DFT results

At the r²SCAN+D4 level, a PtTe(0001) slab in P-3m1, trigonal shows an E_surf of 0.23 J/m^2. According to a photodiode's simulation (drift-diffusion, with HSE06's gap and AMSET on r²SCAN's bands), zincblende GaSb (wavelength: 670, thickness: 2000, diameter: 20, bias: 3, gap: HSE06, bands: semilocal) has a photodiode f_3dB of 63.00 GHz, a QE at 670 nm of 100 %, an efficiency-bandwidth product of 62.99 GHz and a saturation photocurrent density of 7368.4 A/cm². At the DFT (r2SCAN) level, L12 Fe3Pd shows a formation enthalpy of 0.02 eV atom⁻¹. At the hybrid DFT (HSE06) level, Sm2Hf2O7 in Fd-3m (remark: 4f levels left out) shows a calculated energy gap of 5.22 eV. According to DFT (r2SCAN), HfTi5B4N4 in R-3m, rhombohedral has a shear modulus of 214 GPa and an elastic modulus of 509 GPa. At the r²SCAN+rVV10 level, Tb2CoGeO6 in P21/c, monoclinic shows a formation enthalpy of -2.85 eV atom⁻¹. According to PBEsol, with HSE06's band energies, AgCu2TaTe4 in P-42m, tetragonal (carriers: holes) has a relative contribution of acoustic modes to the resistivity of holes, to the nearest 5% of 15 % and a HSE06 valence-band density-of-states mass of 0.47 m₀. According to r²SCAN+rVV10, RuN3Cl2 in P-1 has a volume per atom of 18.1 A^3/atom. According to hybrid DFT (HSE06), LiZn2GeO3N in Pmn21, orthorhombic has a magnetic moment per atom of 0.00 μB/atom. At the DFT (r2SCAN) level, LiAlTi2O6 in R3, rhombohedral shows a formation enthalpy of -3.17 eV atom⁻¹. At the r²SCAN+U level, ScMo3O7(OH) in P63mc, hexagonal shows a volume per atom of 11.1 A^3/atom. At the DFT (r2SCAN) level, CaN4 in P4/mbm shows a mass density of 2.47 g/cm3, an energy relative to the most stable decomposition products of 57 meV/atom, an atomization energy per atom of 4.59 eV atom⁻¹ and a N(EF) of 0.42 per eV per atom. According to DFT (r2SCAN), defect pyrochlore KTaO3 has a magnetic moment per atom of 0.00 μB/atom. At the r²SCAN+D4 level, Ac2HPO2 in Imm2 shows a magnetic moment per atom of 0.00 μB/atom. At the r²SCAN+rVV10 level, Ni5AlTe2 in I4/mmm, tetragonal shows a calculated energy gap of 0.00 eV. According to r²SCAN+rVV10, ZnBe4Te5 in I-4, tetragonal (temperature: 300) has a max. principal κL (300 K, BTE, r2SCAN) of 23.25 W/m-K, a Tr(κL)/3 of the isotopically pure material at 300 K (BTE, r2SCAN functional) of 26.32 W/m-K, a 4ph scattering rate Γ_4ph normalised by the total rate for heat-carrying modes at 300 K (BTE with r2SCAN force constants) of 6.9 %, a mean free path above which phonons carry half of the heat at 300 K (Boltzmann transport, r²SCAN) of 208.4 nm, a κph,a (300 K, r2SCAN BTE) of 23.25 W/m-K and a b-axis lattice thermal conductivity at 300 K from the Boltzmann transport equation with r2SCAN of 23.25 W/m-K. At the derived from AMSET without the carriers' screening of phonons (r²SCAN's bands fitted to HSE06's, with spin-orbit coupling), and from the phonons' Boltzmann equation (r²SCAN+rVV10) level, BaTe3 in P-421m, tetragonal (temperature: 300) shows a ZT_max (p-type, T = 600 K, κph scaled from 300 K) of 1.16. At the DFT (r2SCAN) level, orthorhombic GeS shows a mass density of 3.93 g/cm3, an energy relative to the most stable decomposition products of 44 meV/atom and an atomization energy per atom of 3.67 eV atom⁻¹. As measured, it has a density of 4.24 g/cm³ (single crystal, 298 K) and a cohesive energy of 715 kJ/mol, or 3.71 eV per atom (heats of formation). According to PBE0, LiCaPO4 in P31c, trigonal has a volume per atom of 11.8 A^3/atom. As measured, it has a volume of 11.63 Å³/atom (diffraction). According to r²SCAN+rVV10, the (101) surface of Al3Ge10P3 in Pmm2 (remark: may be polar) has an E_surf of 1.31 J/m^2. At the DFT (r2SCAN) level, ThZr3O8 in P-42m, tetragonal shows a formation enthalpy of -3.78 eV atom⁻¹. At the DFT (r2SCAN) level, a PdAgAu(311) slab in Cmmm, orthorhombic shows an E_surf of 1.11 J/m^2. According to DFT (r2SCAN), Ta12C7N in P1, triclinic has a ρλ product of 16.9 10⁻¹⁶ Ω m², a resistivity–mean free path product along the most favorable axis of 11.8 10⁻¹⁶ Ω m², a resistivity times electron mean free path along the axis where the product is largest of 22.0 10⁻¹⁶ Ω m² and a charge-current spin polarization Pj (majority spin positive) of 0.00 %. At the hybrid DFT (HSE06) level, SnSb2Te4 in R-3m, rhombohedral shows a calculated energy gap of 0.46 eV. At the phonons at Γ and the response to a field (r²SCAN) level, Be3As2 in Ia-3, cubic (temperature: 900, bands: hse06, carriers: holes, doping: 19) shows a static dielectric constant used in AMSET of 16.5 and an effective POP energy of 57 meV. According to r²SCAN+rVV10, Cs2CdGeTe4 in Pca21 has a volume per atom of 39.8 A^3/atom. At the Boltzmann equation in PET-MAD, on a structure that the potential relaxed and DFT didn't level, CuAuWTe4 in P-42c (temperature: 300) shows a κC/(κP + κC) at 300 K (phonon BTE, ML potential) of 5.12 %, a fraction of the scattering of heat-carrying phonons arising from four-phonon (4ph) processes at 300 K in a Boltzmann transport calculation with a machine learning interatomic potential (MLIP) of 12.1 %, a MFP below which phonons contribute 50% of κ_lat at 300 K (ML potential, BTE) of 29.4 nm, a lattice thermal conductivity along the a axis at 300 K from the Boltzmann transport equation with a machine learning interatomic potential of 1.06 W/m-K, a κL along b at 300 K (BTE, MLIP) of 1.06 W/m-K and a c-axis lattice thermal conductivity at 300 K from the Boltzmann transport equation with a machine-learned potential of 1.73 W/m-K. At the r²SCAN+U level, Ni5Ti3O12 in R-3, rhombohedral (remark: the magnetic order is undecided) shows a magnetic moment per atom of 0.20 μB/atom. According to DFT (r2SCAN), a Na3In2Hf4N8F(0001) slab in P3m1, trigonal (remark: may be polar) has an E_surf of 1.09 J/m^2. According to DFT-PBEsol, an AgTiS2(20-21) slab in P63/mmc, hexagonal (remark: perhaps lowered by a distortion) has an E_surf of 0.53 J/m^2. According to r²SCAN+rVV10, Ge3Ir2Te3 in R-3, rhombohedral has a mass density of 9.04 g/cm3, an energy relative to the most stable decomposition products of 36 meV/atom and an atomization energy per atom of 4.72 eV atom⁻¹. According to r²SCAN+rVV10, PbBi8Sb4As3 in R3m, rhombohedral has a formation enthalpy of 0.01 eV atom⁻¹.